crystal	space group	system	theory	remark	result	measured
As1 Mg1 P1 Si1	C2	I212121-ordered	HSE06	-	unit-cell parameter a 8.214 Å; cell length b 10.42 Å; c-axis lattice parameter 5.769 Å; crystal density 2.991 g/cm³; average nearest-neighbor distance ⟨d_NN⟩ 2.355 Å	-
hematophanite (Pb4Fe3O8Cl)	-	-	r²SCAN	-	unit-cell parameter a 3.917 Å; c-axis lattice parameter 15.47 Å; crystal density 8.113 g/cm³; average nearest-neighbor distance ⟨d_NN⟩ 2.182 Å; shortest Pb–neighbor distance in the first coordination shell 2.408 Å; largest Pb–ligand distance in the first coordination shell 2.784 Å	a = 3.915, c = 15.309 Å (295 K, neutron powder diffraction), density = 7.7 g/cm³ (hematophanite)
GaAl2Te3	C2/m	-	HSE06+D3	-	unit-cell parameter a 18.10 Å; cell length b 4.076 Å; c-axis lattice parameter 10.68 Å; crystal density 4.446 g/cm³; average nearest-neighbor distance ⟨d_NN⟩ 2.577 Å; conventional-cell β 106.1 deg	-
W3Mo3Pt2	P-4m2	-2.4% biaxial strain in the (001) plane	r²SCAN	-	unit-cell parameter a 3.874 Å; c-axis lattice parameter 8.165 Å; crystal density 16.66 g/cm³; average nearest-neighbor distance ⟨d_NN⟩ 2.739 Å; shortest Mo–neighbor distance in the first coordination shell 2.739 Å; largest Mo–ligand distance in the first coordination shell 2.816 Å	-
Ca2AuO2I	R-3m	+1.5% biaxial strain in the (10-10) plane	r²SCAN	-	unit-cell parameter a 3.865 Å; c-axis lattice parameter 30.19 Å; crystal density 5.490 g/cm³; average nearest-neighbor distance ⟨d_NN⟩ 2.332 Å; shortest O–neighbor distance in the first coordination shell 2.022 Å; largest O–ligand distance in the first coordination shell 2.022 Å	-
As1 Cd4 I1 Se2	Fmm2	-	HSE06	-	unit-cell parameter a 8.903 Å; cell length b 8.910 Å; c-axis lattice parameter 12.65 Å; crystal density 5.357 g/cm³; average nearest-neighbor distance ⟨d_NN⟩ 2.654 Å	-
Mn1 Ni4 Pt3	P4/mmm	(001) plane strained biaxially by +1%	PBEsol	not the ground state	unit-cell parameter a 2.712 Å; c-axis lattice parameter 13.68 Å; crystal density 14.44 g/cm³; average nearest-neighbor distance ⟨d_NN⟩ 2.547 Å; shortest Pt–neighbor distance in the first coordination shell 2.594 Å; largest Pt–ligand distance in the first coordination shell 2.712 Å	-
Ag5 Au2	C2/m	-	r²SCAN	-	unit-cell parameter a 5.041 Å; cell length b 2.916 Å; c-axis lattice parameter 16.63 Å; crystal density 12.74 g/cm³; average nearest-neighbor distance ⟨d_NN⟩ 2.885 Å; conventional-cell β 95.62 deg	-
Ga5 In1 Se3 Te3	Cm	-	r2SCAN+D3(BJ)	-	unit-cell parameter a 17.15 Å; cell length b 3.968 Å; c-axis lattice parameter 10.41 Å; crystal density 5.239 g/cm³; average nearest-neighbor distance ⟨d_NN⟩ 2.512 Å; conventional-cell β 104.3 deg	-
Fe1 P1 Se1	P2_1/c	under uniaxial strain of +0.75% in the [001] direction	HSE06	-	unit-cell parameter a 5.654 Å; cell length b 5.675 Å; c-axis lattice parameter 5.765 Å; crystal density 6.465 g/cm³; average nearest-neighbor distance ⟨d_NN⟩ 2.283 Å; shortest P–neighbor distance in the first coordination shell 2.288 Å	unstrained Fe1 P1 Se1 (arsenopyrite type, P21/c): density = 6.2 g/cm³ (298 K, X-ray density)
hcp nickel	P6_3/mmc	under uniaxial strain of +3% in the [0001] direction	PBEsol	-	unit-cell parameter a 2.428 Å; c-axis lattice parameter 4.135 Å; crystal density 9.231 g/cm³; average nearest-neighbor distance ⟨d_NN⟩ 2.428 Å; shortest Ni–neighbor distance in the first coordination shell 2.428 Å; largest Ni–ligand distance in the first coordination shell 2.498 Å	unstrained Ni (cubic close-packed, Fm-3m): density = 8.902 g/cm³ (298 K); unstrained Ni (hexagonal, P63/mmc): a = 2.5, c = 4.09 Å (condensed from nickel vapour)
K2LaNb5O15	P4/mbm	-2.4% biaxial strain in the (001) plane	r²SCAN	-	unit-cell parameter a 12.32 Å; c-axis lattice parameter 3.957 Å; crystal density 5.095 g/cm³; average nearest-neighbor distance ⟨d_NN⟩ 2.038 Å; shortest O–neighbor distance in the first coordination shell 1.881 Å; largest O–ligand distance in the first coordination shell 2.000 Å	-
uranium diantimonide (USb2)	P4/nmm	under uniaxial strain of +1% in the [110] direction	PBEsol	-	unit-cell parameter a 4.273 Å; c-axis lattice parameter 8.487 Å; crystal density 10.32 g/cm³; average nearest-neighbor distance ⟨d_NN⟩ 3.045 Å; shortest U–neighbor distance in the first coordination shell 3.065 Å; largest U–ligand distance in the first coordination shell 3.212 Å	unstrained USb2 (Cu2Sb type, P4/nmm): a = 4.272, c = 8.741 Å; unstrained USb2 (tetragonal, P4/nmm): density = 10.04 g/cm³
ordered MoReS2.5Te0.5Se	Pm	-	r2SCAN+D3(BJ)	-	unit-cell parameter a 5.587 Å; cell length b 3.218 Å; c-axis lattice parameter 12.87 Å; crystal density 7.250 g/cm³; average nearest-neighbor distance ⟨d_NN⟩ 2.423 Å; conventional-cell β 90.87 deg	-
β-lead(IV) oxide	-	(110) plane strained biaxially by -0.5%	r²SCAN	-	unit-cell parameter a 4.986 Å; c-axis lattice parameter 3.395 Å; crystal density 9.410 g/cm³; average nearest-neighbor distance ⟨d_NN⟩ 2.165 Å; shortest O–neighbor distance in the first coordination shell 2.158 Å; largest O–ligand distance in the first coordination shell 2.179 Å	unstrained PbO2 (tP6, P42/mnm): a = 4.96 Å; unstrained PbO2 (β, P42/mnm): density = 9.375 g/cm³ (single crystal)
Al1 Fe1 Ga1	I4mm	-	PBEsol	-	unit-cell parameter a 3.025 Å; crystal density 6.651 g/cm³; average nearest-neighbor distance ⟨d_NN⟩ 2.500 Å	-
ordered Ga0.4Al0.6As	Cm	-	HSE06	-	unit-cell parameter a 13.31 Å; cell length b 4.015 Å; c-axis lattice parameter 9.829 Å; crystal density 4.324 g/cm³; average nearest-neighbor distance ⟨d_NN⟩ 2.456 Å; conventional-cell β 119.5 deg	-
Fe2NiPt	P4/mmm	-	PBEsol	-	unit-cell parameter a 3.633 Å; c-axis lattice parameter 3.679 Å; crystal density 12.50 g/cm³; average nearest-neighbor distance ⟨d_NN⟩ 2.569 Å	-
Br1 Te1	C2/m	-	r2SCAN+D3(BJ)	-	unit-cell parameter a 14.54 Å; cell length b 4.093 Å; c-axis lattice parameter 11.37 Å; crystal density 5.190 g/cm³; average nearest-neighbor distance ⟨d_NN⟩ 2.745 Å; conventional-cell β 128.3 deg	-
Hf2 Si4 Ta1 V1	Pmmm	at 12 GPa	r²SCAN	-	unit-cell parameter a 3.580 Å; cell length b 4.407 Å; c-axis lattice parameter 7.432 Å; crystal density 9.931 g/cm³; average nearest-neighbor distance ⟨d_NN⟩ 2.546 Å; shortest V–neighbor distance in the first coordination shell 2.490 Å	-
beta-arsenic tritelluride	R-3m	-	HSE06+D3	-	unit-cell parameter a 4.023 Å; c-axis lattice parameter 29.33 Å; crystal density 6.453 g/cm³; average nearest-neighbor distance ⟨d_NN⟩ 2.834 Å; shortest Te–neighbor distance in the first coordination shell 2.804 Å; largest Te–ligand distance in the first coordination shell 2.956 Å	a = 4.047, c = 29.492 Å (300 K, powder diffraction); As2Te3 (monoclinic, C2/m): density = 6.25 g/cm³
Ag1 Co1 Cu6	P2/m	-	r²SCAN	-	unit-cell parameter a 4.499 Å; cell length b 2.605 Å; c-axis lattice parameter 8.532 Å; crystal density 9.258 g/cm³; average nearest-neighbor distance ⟨d_NN⟩ 2.531 Å; conventional-cell β 100.5 deg	-
ordered Mg0.125Zn0.875S0.625Se0.375	P3m1	-	r²SCAN	-	unit-cell parameter a 3.901 Å; c-axis lattice parameter 25.62 Å; crystal density 4.323 g/cm³; average nearest-neighbor distance ⟨d_NN⟩ 2.367 Å	-
Cu1 Ni1 Pd4 Sn2	Pmmm	-	r²SCAN	-	unit-cell parameter a 3.894 Å; cell length b 4.029 Å; c-axis lattice parameter 7.704 Å; crystal density 10.79 g/cm³; average nearest-neighbor distance ⟨d_NN⟩ 2.695 Å	-
ordered Mo0.5W0.5TlO4	Immm	-	r²SCAN	-	unit-cell parameter a 6.241 Å; cell length b 7.062 Å; c-axis lattice parameter 7.184 Å; crystal density 8.564 g/cm³; average nearest-neighbor distance ⟨d_NN⟩ 1.971 Å	-
S1 Sb1	P-3m1	(0001) plane strained biaxially by +0.5%	r2SCAN+D3(BJ)	-	unit-cell parameter a 3.973 Å; c-axis lattice parameter 22.53 Å; crystal density 4.977 g/cm³; average nearest-neighbor distance ⟨d_NN⟩ 2.738 Å; shortest S–neighbor distance in the first coordination shell 2.671 Å; largest S–ligand distance in the first coordination shell 2.903 Å	-
titanium monoselenide (TiSe)	Pnma	under uniaxial strain of +0.8% in the [001] direction	r²SCAN	-	unit-cell parameter a 6.442 Å; cell length b 3.478 Å; c-axis lattice parameter 6.288 Å; crystal density 5.979 g/cm³; average nearest-neighbor distance ⟨d_NN⟩ 2.536 Å; shortest Se–neighbor distance in the first coordination shell 2.536 Å	TiSe (Pnma): a = 6.462, b = 3.494, c = 6.222 Å (diffraction, on the paper's own axes)
CuBiO2	P21/m	-	rev-vdW-DF2	-	unit-cell parameter a 6.109 Å; cell length b 3.612 Å; c-axis lattice parameter 6.632 Å; crystal density 7.740 g/cm³; average nearest-neighbor distance ⟨d_NN⟩ 1.926 Å; conventional-cell β 116.8 deg	-
ordered Sn0.25Ge0.75	R3m	at 1 GPa	r²SCAN	-	unit-cell parameter a 4.157 Å; c-axis lattice parameter 40.76 Å; crystal density 5.497 g/cm³; average nearest-neighbor distance ⟨d_NN⟩ 2.508 Å; shortest Sn–neighbor distance in the first coordination shell 2.582 Å; largest Sn–ligand distance in the first coordination shell 2.640 Å	-
ordered Mg0.75Cd0.25IrRhAl	P-43m	-	r²SCAN	-	unit-cell parameter a 6.094 Å; crystal density 10.81 g/cm³; average nearest-neighbor distance ⟨d_NN⟩ 2.623 Å	-
ordered NaBa0.5Sr0.5BO3	Cm	-	r²SCAN	-	unit-cell parameter a 9.382 Å; cell length b 5.480 Å; c-axis lattice parameter 6.104 Å; crystal density 4.184 g/cm³; average nearest-neighbor distance ⟨d_NN⟩ 1.751 Å	-
ordered Hf0.8Zr0.2Se2	-	isolated sheet	r²SCAN	-	unit-cell parameter a 6.549 Å; cell length b 18.91 Å; average nearest-neighbor distance ⟨d_NN⟩ 2.676 Å; separation of the outermost nuclei along the surface normal 3.111 Å; shortest Zr–neighbor distance in the first coordination shell 2.696 Å; largest Zr–ligand distance in the first coordination shell 2.696 Å	-